monoclinic C6H7NSe3 in P21/m was studied in DFT-r2SCAN, where its effective mass of electrons equals 1.77 m_e.

hexagonal ZrP in P63/mmc was studied in DFT-HSE06, where its calculated bandgap equals 0.00 eV.

tetragonal Ti5W2 in I4/mmm was studied in PET-OMat-S (machine-learned potential), where its lowest optical-branch frequency at the BZ center (negative for an imaginary mode) equals 76.77 cm^-1.

Within SevenNet-l3i5 (machine-learned potential), tetragonal Ti2FePtCo2Al2 in P-4m2 (remark: without LO-TO splitting) is found to have a highest-frequency Γ mode without LO–TO splitting of 373 cm^-1.

Mo7Co in Im-3m was studied in DFT-HSE06, where its volume equals 15.1 Å³ per atom.

Within rVV10, monoclinic C4H2N2Se4 in P21/c (at 4.5 GPa) is found to have a mean density of states in a window of roughly ±0.4 eV centred on EF of 0.252 states/eV per atom.

monoclinic C4H16Cl4FeN2 in P21/c was studied in HSE06+D3(BJ), where its total magnetic moment per atom equals 0.15 μ_B/atom.

Within DFT-PBEsol, monoclinic Fe2Pt5Ni3 in C2/m (-2% uniaxial strain along [010]) is found to have a lattice parameter a of 8.483 angstrom, a cell length b of 3.595 angstrom, a cell length c of 8.564 angstrom, a ρ of 16.07 g/cm³, an average distance from each atom to its closest neighbor of 2.570 angstrom and a min. Ni–1NN distance of 2.543 angstrom.

Cs2TcF6 in P-3m1 (+1.5% shear strain between [1-100] and [0001]) was studied in DFT-r2SCAN (remark: doubtful: the average over energy may be far from the value at the Fermi level itself, and can even change the other way), where its mean density of states in a window of roughly ±0.2 eV centred on EF equals 1.828 states/eV per atom.

Within DFT-PBEsol, orthorhombic Ba2Fe3O5 in Cmmm is found to have a ρ of 5.983 g/cm³, an average distance from each atom to its closest neighbor of 2.060 angstrom, a lattice parameter a of 3.853 angstrom, a cell length b of 19.05 angstrom, a cell length c of 3.949 angstrom and an avg. NN distance at the Fe site (4 neighbors) of 1.908 angstrom.

Within TPSS, rhombohedral Mg2ZrPbO6 in R3 is found to have a ΔHf of -2.44 eV atom⁻¹.

tetragonal Mn2Fe3Ni2 in I4mm (-1% biaxial strain in the (110) plane) was studied in DFT-r2SCAN (remark: doubtful), where its spin polarisation near the Fermi level equals -11.25 % and its maximum local spin moment equals 2.996 μ_B.

Within DFT-PBEsol, tetragonal TiWMn in I4mm (-1% biaxial strain in the (110) plane) is found to have a mean density of states in a window of roughly ±0.2 eV centred on EF of 0.452 states/eV per atom, a mean Fermi velocity ⟨vF⟩ of 5.424 10⁵ m/s, an E_strained − E_unstrained of 3.263 meV atom⁻¹ and an average in-plane stress (tensile positive) of -3.764 GPa.

rhombohedral As2SSe2 in R-3m was studied in PET-OMat-S+D3(BJ) (machine-learned potential), where its ΔHf equals -0.16 eV atom⁻¹.

MoSi2-type Ti2Pd was studied in LDA (VWN), where its mean density of states in a window of roughly ±0.2 eV centred on EF equals 0.658 states/eV per atom and its mean Fermi velocity ⟨vF⟩ equals 4.047 10⁵ m/s.

Within DFT-HSE06, Ag5Sn in R32 (remark: doubtful: it includes the strain energy of another functional's geometry) is found to have a ΔHf of -0.02 eV atom⁻¹.

monoclinic SrYLuF8 in C2 was studied in DFT-HSE06, where its calculated bandgap equals 9.36 eV.

AgRh2CoAl4 in R-3m was studied in optB88-vdW (remark: doubtful: it includes the strain energy of another functional's geometry), where its ΔHf equals -0.61 eV atom⁻¹.

Within DFT-r2SCAN, trigonal Sn3Ge12Pb in P3m1 (-1% uniaxial strain along [11-20]) is found to have an E_strained − E_unstrained of 0.780 meV atom⁻¹ and an axial stress under uniaxial loading (tensile positive) of -0.930 GPa.

monoclinic ordered HgTl2Se0.5Te0.5 in P2/m was studied in DFT-HSE06, where its calculated bandgap equals 0.00 eV.

cubic Hf3InN in Pm-3m (on the lattice of Ti3InN) was studied in DFT-r2SCAN, where its average distance from each atom to its closest neighbor equals 2.267 angstrom and its avg. NN distance at the Hf site (2 neighbors) equals 2.094 angstrom.

triclinic C7H5Br2NO2 in P-1 (at 3 GPa) was studied in HSE06+D3, where its volume equals 10.6 Å³ per atom. In the lab, C7H5Br2NO2 (P-1) at ambient pressure shows a volume of 12.35 Å³/atom (293 K, diffraction).

AsSe in P21/c (at 6 GPa) was studied in ωB97X, where its calculated lowest direct bandgap equals 6.006 eV.

Within optB88-vdW, Rh5Fe in P4/mmm (at 5 GPa) (remark: not the ground state) is found to have a mean density of states in a window of roughly ±0.2 eV centred on EF of 1.247 states/eV per atom, a spin polarisation near the Fermi level of 3.96 % and a maximum local spin moment of 2.382 μ_B.